Computed values

monoclinic Sn2Si3Ge5C10 (C2, monoclinic) by MACE-MPA-0 (machine-learned potential) => volume 12.5 Å³/atom
triclinic Ga3InP3Sb (P1, triclinic) by revTPSS => volume 23.6 Å³/atom
α-PtO2 (P-3m1) by SevenNet-l3i5+D3(BJ) (machine-learned potential) => volume 11.9 Å³/atom
tetragonal VTaAl2O8 (I-4, tetragonal) by PET-OMAD-S+D3(BJ) (machine-learned potential) => volume 9.3 Å³/atom
orthorhombic IrNbSi (Pnma, orthorhombic) by DFT-PBEsol => volume 14.6 Å³/atom [observed: volume 14.76 Å³/atom (diffraction)]
monoclinic ordered Si0.75Ge0.25O2 (C2, monoclinic) by rigid-ion Morse (force field) => volume 14.5 Å³/atom
hexagonal Nb4Zr3HfN8 (P-6m2, hexagonal) by PET-MAD-S 1.6 (machine-learned potential) => volume 11.3 Å³/atom
triclinic Al4Ga2P2SbAs3 (P1, triclinic) by DFT-r2SCAN => volume 23.0 Å³/atom
SnSi2 (Cm) by PET-MAD-S 1.6 (machine-learned potential) => volume 24.7 Å³/atom
BaCaSi4 (C2221) by DFT-PBEsol => volume 23.0 Å³/atom
trigonal Te (P3_121, trigonal) by DFT-PBEsol => volume 32.0 Å³/atom [observed: volume 33.99 Å³/atom (diffraction)]
trigonal HfSTe (P3m1, trigonal) by PBE+D3(BJ) => volume 25.2 Å³/atom